cubic AuGa2 [Fm-3m] was studied in MACE-MPA-0 (machine-learned potential) (remark: without LO-TO splitting), where its highest Γ-point phonon frequency equals 132 cm⁻¹.
rock salt tin telluride [Fm-3m] (at 1.5 GPa) was studied in PET-OMAD-S (machine-learned potential), where its B0 equals 50 GPa. As measured, SnTe (cubic, Fm-3m) at ambient pressure has a bulk modulus of 43.5 GPa (300 K).
Within DFT-r2SCAN, tetragonal NbTi3N4 [P4/mmm] (remark: without LO-TO splitting) is found to have a highest Γ-point phonon frequency of 593 cm⁻¹.
rock-salt ZrN [Fm-3m] was studied in DFT-r2SCAN, where its V/N equals 12.1 Å³/atom. When it is measured, the volume is 11.99 Å³/atom (diffraction).
Within MACE-MPA-0 (machine-learned potential), hexagonal LaRu2 [P6/mmm] is found to have a formation energy per atom of 0.00 eV atom⁻¹.
cubic Hg2Ge [Fm-3m] was studied in DFT-PBEsol, where its V/N equals 23.8 Å³/atom.
Within DFT-PBEsol, cubic ZrCoP [F-43m] is found to have a V/N of 14.9 Å³/atom.
half-Heusler ScNiSb (+1% biaxial strain in the (111) plane) was studied in DFT-PBEsol, where its strain-induced change in total energy equals 2.477 meV/atom and its ⟨σ∥⟩ (tension positive) equals 2.233 GPa.